r2SCAN meta-GGA run on Nb₂TaSiGe₅ in C2 finished: a = 4.946 Å, unit cell dimension b = 8.564 Å, c lattice constant = 6.733 Å, D_calc = 8.827 g/cm³, mean nearest-neighbor separation = 2.632 Å, angle between the a and c axes of the conventional cell = 90.08 degrees
r2SCAN meta-GGA run on Cs5KBi2 in P-6m2 (remark: doubtful: the gap is so narrow that the bands may be crossed or inverted) finished: computed minimum direct band gap = 0.412 eV
PET-OMat-S (machine-learned potential) run on ZrFe6Ge4Si2 in P6/mmm finished: isotropic shear modulus μ (Hill approximation) = 77.43 GPa, modulus of elasticity (Hill average) = 194.3 GPa, VRH Poisson's ratio = 0.255, speed of sound (longitudinal, polycrystalline) = 5.598 km/s, transverse sound velocity v_t of the polycrystalline aggregate = 3.213 km/s, Debye temperature Θ_D from the average sound velocity = 450.0 K
r2SCAN meta-GGA run on Ru₆Zn₅Sn in Cmmm, cell parameters taken from Ru₆Al₅Sn finished: N(E) within ~0.4 eV of E_F = 0.834 states/eV per atom, spin polarization near the Fermi level = -41.89 %, largest local spin magnetic moment μ_spin = 0.983 Bohr magnetons
HSE06 hybrid DFT run on BaAu in Pnma finished: computed bandgap energy = 0.00 eV
HSE06+D3 run on C₂H₉N₄O₄Sb in Cc finished: computed minimum direct band gap = 4.830 eV, hole effective mass (harmonic mean over directions) = 2.447 m0
MACE-MPA-0 (machine-learned potential) run on Co₂PtCu₈ in C2/m finished: isotropic shear modulus μ (Hill approximation) = 53.68 GPa, modulus of elasticity (Hill average) = 143.3 GPa, VRH Poisson's ratio = 0.334, speed of sound (longitudinal, polycrystalline) = 4.617 km/s, transverse sound velocity v_t of the polycrystalline aggregate = 2.303 km/s, Debye temperature Θ_D from the average sound velocity = 333.7 K
WC run on Mn₂RuC₆As₆ in P-31m (remark: not the ground state) finished: magnetic moment per atom = 0.00 μ_B/atom
PET-MAD-S 1.6+D3(BJ) (machine-learned potential) run on CsKTl₂Se₄ in I422, I422 configuration, 33% heteroatomic pairs finished: enthalpy of formation = -0.84 eV per atom
PET-OMat-S (machine-learned potential) run on Co3Sn2S2 in R-3m finished: volume per atom = 15.8 Å³/atom; vs experiment: volume 15.54 Å³/atom (diffraction)
HSE06+D3(BJ) run on TaPtS2Se2 in Pm finished: computed bandgap energy = 0.00 eV
HSE06 hybrid DFT run on Cd₈SeS₃Te₄ in Pm, under 4 GPa pressure finished: computed minimum direct band gap = 0.939 eV
SCAN+rVV10 run on Li₂Ti₇Nb₆O₃₀ in P3, uniaxially strained by -4.5% along [1-100] (remark: doubtful) finished: hole effective mass (harmonic mean over directions) = 2.627 m0
PBEsol+DMFT run on CaCuO₂ in Cmmm, +3% biaxial strain parallel to (010) finished: largest long-lived d-shell local moment in the paramagnetic state = 0.790 Bohr magnetons, largest instantaneous d-electron local moment = 0.919 Bohr magnetons
DFT (PBEsol) run on GaGeTe₃ in P2₁/m finished: computed bandgap energy = 0.00 eV
BEEF-vdW run on La2Co4SiGeN2 in Amm2, no spin finished: N(E) within ~0.4 eV of E_F = 0.860 states/eV per atom